α-nitrogen in Pa-3 by HSE06+D3 (remark: doubtful: two programs disagree under rVV10) -> cell volume per atom 21 Å³ per atom
Cu1 Ni1 P2 Y1 in I-4m2 by HSE12s+SOC -> cell volume per atom 14 Å³ per atom
bismuth oxyselenide in I4/mmm, (100)-plane biaxial strain: +1% by LDA -> cell volume per atom 18 Å³ per atom; vs measured: unstrained Bi2O2Se (I4/mmm): volume = 18.49 Å³/atom (diffraction)
Cl4 Cu2 Mg1 in P-42m by LDA -> cell volume per atom 20 Å³ per atom
Al3 Ru2 in I4/mmm, uniaxial strain ∥ [100]: -1% by r2SCAN-L -> cell volume per atom 14 Å³ per atom
A15 V3Pd by LAK -> cell volume per atom 14 Å³ per atom; vs measured: volume = 14.07 Å³/atom (diffraction)
Ti3Pt in Pm-3n by HSE06 -> cell volume per atom 16 Å³ per atom; vs measured: volume = 15.91 Å³/atom (diffraction)
Ag4 Cu1 Ru1 Sc4 in Cmmm by N12 -> cell volume per atom 18 Å³ per atom
Ta4Nb4MnFe in Cmmm by HSE06 -> cell volume per atom 16 Å³ per atom
Hf2TiS2Se4 in P-3m1 by r2SCAN+D3(BJ) -> cell volume per atom 23 Å³ per atom
TlHIBr in Ima2 by PBEsol -> cell volume per atom 29 Å³ per atom
Au1 Cu1 Zn1 Zr1 in F-43m by PBEsol -> cell volume per atom 16 Å³ per atom
Ge5C3 in Cm, +1% biaxial strain in the (001) plane by r2SCAN -> cell volume per atom 15 Å³ per atom
Al7 Ti1 in Fm-3m by EAM (force field) -> cell volume per atom 17 Å³ per atom
La1 Mg3 in I4/mmm by r2SCAN -> cell volume per atom 27 Å³ per atom; vs measured: La1 Mg3 (Fm-3m): volume = 26.16 Å³/atom (diffraction)
Au2 Pt1 in Cmcm by r2SCAN -> cell volume per atom 17 Å³ per atom
O2 Y1 in C2/m by PBEsol -> cell volume per atom 13 Å³ per atom; vs measured: O2 Y1 (P21/c): volume = 17.16 Å³/atom (diffraction)
vanadium diarsenide in C2/m by LDA -> cell volume per atom 15 Å³ per atom
Rb4HCl3 in Cmmm, at 8 GPa by PBEsol -> cell volume per atom 25 Å³ per atom
CuAu-ordered GaAlN2 in P-4m2, at 6 GPa by PBEsol -> cell volume per atom 11 Å³ per atom
B2 N1 P1 in P-4m2, (001)-plane biaxial strain: -2% by PET-OMat-S (machine-learned potential) -> cell volume per atom 9 Å³ per atom
ScIrCo4 in F-43m by SevenNet-l3i5 (machine-learned potential) -> cell volume per atom 13 Å³ per atom
Sc4BiTe4 in C2/m by PBEsol -> cell volume per atom 27 Å³ per atom
Y2CuAgSn in Pm by HISS -> cell volume per atom 23 Å³ per atom